Task: estimate the MACE-MPA-0 (machine-learned potential) result for Sn7Ge in Cm.
Answer: Debye temperature (elastic) 174.5 K

Q: What does PBE+D4 give for Al2 Ga1 In1 O6 in Cm (under biaxial strain of +3% in the (100) plane)?
A: The computed electronic band gap is 2.22 eV.

Task: estimate the PBEsol+U result for Ba2 O6 Sn1 Ti1 in Amm2 (ε_[001] = +1.6%, uniaxial).
Answer: electron effective mass m* 0.34 m_e

Q: What does optB88-vdW give for a two-dimensional (2D) nanosheet of NbSe2 (niobium diselenide)?
A: The lowest q = 0 optical phonon frequency ν_opt (minus sign if imaginary) is 122.8 cm⁻¹.

Task: estimate the DFT-PBEsol result for Al2 Ga2 P1 Sb3 in Pm (+2.25% (001) biaxial strain, out-of-plane dimension fixed) (remark: without LO-TO splitting).
Answer: top zone-centre optical mode 368 cm⁻¹

Q: What does DFT-r2SCAN give for Ga1 Ti2 in P63/mmc?
A: The lowest q = 0 optical phonon frequency ν_opt (minus sign if imaginary) is 112.4 cm⁻¹.

Task: estimate the GFN1-xTB (tight binding) result for WMo2VS8 in Imm2 (+1.5% shear strain between [001] and [010]) (remark: doubtful: it relaxed to a cell whose proportions differ from the given one's by over 8%).
Answer: computed electronic band gap 0.00 eV

Q: What does DFT-PBEsol give for Al2 Ga2 Ge1 O8 in Cm (ε_[001] = +1%, uniaxial)?
A: The total energy per atom referenced to zero strain is 0.732 meV per atom and the uniaxial stress σ (positive in tension) is 2.407 GPa.

Q: What does DFT-r2SCAN give for InAlN2 in P-6m2?
A: The mean atomic volume is 12.6 Å3/atom.

Task: estimate the GFN1-xTB (tight binding) result for willemite-II silicon nitride in I-43d (ε_[111] = -0.75%, uniaxial).
Answer: total energy per atom referenced to zero strain 0.597 meV per atom and uniaxial stress σ (positive in tension) -2.464 GPa

Q: What does MACE-MPA-0 (machine-learned potential) give for Ba1 Li4 N2 in I41/amd?
A: The lowest q = 0 optical phonon frequency ν_opt (minus sign if imaginary) is 49.85 cm⁻¹.

Task: estimate the SevenNet-0 (machine-learned potential) result for O4 Si1 Sn1 in C2.
Answer: mean atomic volume 19.2 Å3/atom

Q: What does DFT-PBEsol give for Co1 Cu1 Nb2 Sn2 in P3m1 (ε_[1-100] = +1.5%, uniaxial)?
A: The mean atomic volume is 16.4 Å3/atom.

Task: estimate the DFT (LDA) result for ScGaN2 in P3m1.
Answer: ρ 4.754 g/cm3, mean nearest-neighbour (NN) spacing 1.967 Å, unit cell dimension a 3.332 Å, unit-cell parameter c 5.185 Å and Sc-site bond length averaged over the 4 nearest neighbours 2.043 Å

Q: What does r2SCAN+D3(BJ) give for K5 Na1 Te3 in P-62m (remark: doubtful: it includes the strain energy of another functional's geometry)?
A: The formation energy is -1.04 eV atom⁻¹.

Measurements on InN (P63mc) find a volume of 15.39 Å³/atom (diffraction).
Task: estimate the SevenNet-l3i5 (machine-learned potential) result for InN (indium nitride).
Answer: mean atomic volume 16.1 Å3/atom